Calculated properties

## GaAl₆Sb₄As₃ (R3m), biaxial ε∥ = +3%, (0001) plane
HSE06 results
computed smallest valence-to-conduction band gap at the same k-point: 0.825 eV
strain-induced change in total energy: 19.72 meV per atom
average of the two in-plane principal stresses (tension taken as positive): 3.785 GPa

## MgCd₂HgS₄ (I4̄2m), uniaxial [100] strain of +1.6%
PBE0-1/3 results
computed smallest valence-to-conduction band gap at the same k-point: 3.364 eV
median optical transition energy: 8.215 eV

## IrTe₆Br₃ (R3̄c)
HSE06@PBE results
computed smallest valence-to-conduction band gap at the same k-point: 1.756 eV

## PbZn3SSe3 (Pmm2), +1.5% uniaxial strain along [010]
PBEsol results
computed smallest valence-to-conduction band gap at the same k-point: 1.421 eV

## C₃H₇NO₂ (P1̄), at 2 gigapascals
r²SCAN+D3(BJ)-ATM results
computed smallest valence-to-conduction band gap at the same k-point: 6.513 eV

## CaSrTi₂O₆ (P4/mmm)
mBJ results
computed smallest valence-to-conduction band gap at the same k-point: 3.075 eV

## Li2SrNb2O7 (I4/mmm), +0.5% biaxial strain in the (001) plane
optB86b-vdW results
computed smallest valence-to-conduction band gap at the same k-point: 2.063 eV

## Ba₆MoW₃O₁₈ (R3)
MS0 results
computed smallest valence-to-conduction band gap at the same k-point: 3.480 eV

## Tl₂SCl₄Br₂ (I4/mmm), with the lattice vectors of Cs₂SCl₄Br₂
HSE06 results
computed smallest valence-to-conduction band gap at the same k-point: 3.011 eV
hole effective mass mh* harmonically averaged over directions: 1.835 m0

## Pb₃Ti₂O₅F₄ (I4/mmm), at 4 gigapascals
vdW-DF-cx results
computed smallest valence-to-conduction band gap at the same k-point: 2.195 eV

## gamma-InSe, biaxial ε∥ = -1.2%, (101̄0) plane
HSE06+D3 results
computed smallest valence-to-conduction band gap at the same k-point: 1.192 eV
strain-induced change in total energy: 1.331 meV per atom
average of the two in-plane principal stresses (tension taken as positive): -0.630 GPa
observed: unstrained InSe (rhombohedral, R3m): smallest direct gap = 1.35 eV

## K₂O (P4₂/mnm)
LDA results
computed smallest valence-to-conduction band gap at the same k-point: 0.556 eV

## Ga₂Al₂NAs₃ (P3m1)
HISS results
computed smallest valence-to-conduction band gap at the same k-point: 0.266 eV

## ferroelectric LiTaO₃ (R3c)
rVV10 results
computed smallest valence-to-conduction band gap at the same k-point: 3.898 eV
observed: smallest direct gap = 4.9 eV (298 K)

## C20H8S2 (P21/c), at 4.5 GPa
LDA results
computed smallest valence-to-conduction band gap at the same k-point: 1.865 eV

## Ca2VO4 (I-42d), spins alternating (001) planes
HSE06 results
computed smallest valence-to-conduction band gap at the same k-point: 2.884 eV
maximum site-projected spin moment: 0.920 Bohr magnetons
median optical transition energy: 10.25 eV

## Be4ZnTe5 (I-4m2)
PBEsol results
computed smallest valence-to-conduction band gap at the same k-point: 1.757 eV

## Rb4HgP2 (R-3m), on the lattice of K4HgP2
r²SCAN results
computed smallest valence-to-conduction band gap at the same k-point: 1.497 eV

## Cu₄CdHgI₈ (Amm2)
HSE06 results
computed smallest valence-to-conduction band gap at the same k-point: 2.057 eV

## Hg₃Be₅S₇Se (P3m1), (101̄0) plane strained biaxially by +2.4%, remaining dimensions unchanged
HSE06 results
computed smallest valence-to-conduction band gap at the same k-point: 1.149 eV
strain-induced change in total energy: 12.43 meV per atom
average of the two in-plane principal stresses (tension taken as positive): 4.234 GPa

## Ca₂SiSe₄ (Cmmm)
GW (G₀W₀@r²SCAN) results
computed smallest valence-to-conduction band gap at the same k-point: 1.317 eV
median optical transition energy: 6.707 eV

## Ga₂Sc₃N₅ (C2/m)
GW (G₀W₀@PBE) results
computed smallest valence-to-conduction band gap at the same k-point: 2.543 eV

## CH₆BF₄N₃ (R3m), at 6 gigapascals
HISS results
computed smallest valence-to-conduction band gap at the same k-point: 8.226 eV
hole effective mass mh* harmonically averaged over directions: 2.565 m0
observed: CH6BF4N3 (R3m) at ambient pressure: optical gap = 6.42 eV (UV transmission cut-off edge)

## Lu₂SSe₂ (Immm)
LDA results
computed smallest valence-to-conduction band gap at the same k-point: 1.304 eV

## CaAu₂GeS₂Se₂ (C2), biaxial ε∥ = +1.2%, (100) plane
PBE0 results
computed smallest valence-to-conduction band gap at the same k-point: 2.753 eV

## SnC (P6₃/mmc)
HSE06 results
computed smallest valence-to-conduction band gap at the same k-point: 0.726 eV

## As₂Se₃ (P3̄m1)
LDA results
computed smallest valence-to-conduction band gap at the same k-point: 0.281 eV
observed: As2Se3 (phase not stated): smallest direct gap = 2.2 eV (single crystal, optical absorption and photoconduction)

## GeBiSbS4, sheet
GW (G₀W₀@r²SCAN) results
computed smallest valence-to-conduction band gap at the same k-point: 1.117 eV

## TiGeO4 (I-4), on the lattice of SiGeO4
HSE06 results
computed smallest valence-to-conduction band gap at the same k-point: 6.341 eV
Hill shear modulus: 6.96 GPa
Hill Young's modulus EH: 19.12 GPa
C11: 44.17 GPa
C12: 5.93 GPa
C13: 23.41 GPa

## Ag₂SnCl₆ (R3̄), biaxial ε∥ = -3%, (0001) plane
DD-PBE0 results
computed smallest valence-to-conduction band gap at the same k-point: 3.928 eV

## Ga2STe2 (C2/m)
LDA results
computed smallest valence-to-conduction band gap at the same k-point: 0.884 eV

## C₂N₂S₂Se (Pnma)
HISS results
computed smallest valence-to-conduction band gap at the same k-point: 4.011 eV
hole effective mass mh* harmonically averaged over directions: 2.035 m0